Calculated properties

crystal  space group  case  functional  result  experiment
perovskite NdGaO$_3$  -  -  PBEsol  lattice constant a 5.509 Å; lattice constant b 7.666 Å; lattice constant c 5.406 Å; density 7.621 g/cm³; mean distance to the nearest neighbour 2.048 Å; shortest distance from Nd to its first shell of neighbours 2.337 Å  a = 5.498 Å (295 K, X-ray Bond method, on the paper's own axes), density 7.561 g/cm³ (perovskite, from unit-cell volume)
C$_2$HgN$_2$Se$_2$  P2$_1$/c  -3% [010] uniaxial strain  HSE06+D3  lattice constant a 6.107 Å; lattice constant b 4.188 Å; lattice constant c 12.21 Å; density 4.370 g/cm³; mean distance to the nearest neighbour 1.540 Å; shortest distance from Se to its first shell of neighbours 1.820 Å  -
BaSr3O3  Imm2  -1% biaxial strain in the (001) plane  HSE06  lattice constant a 8.070 Å; lattice constant b 8.150 Å; lattice constant c 11.71 Å; density 3.864 g/cm³; mean distance to the nearest neighbour 2.436 Å; shortest distance from Sr to its first shell of neighbours 2.396 Å  -
Cs$_2$RbTl$_3$I$_6$  C2/m  ε$_{biax}$ = -3.6% in the (001) plane  HSE06  lattice constant a 8.742 Å; lattice constant b 15.13 Å; lattice constant c 9.384 Å; density 4.857 g/cm³; mean distance to the nearest neighbour 3.598 Å; shortest distance from Cs to its first shell of neighbours 3.799 Å  -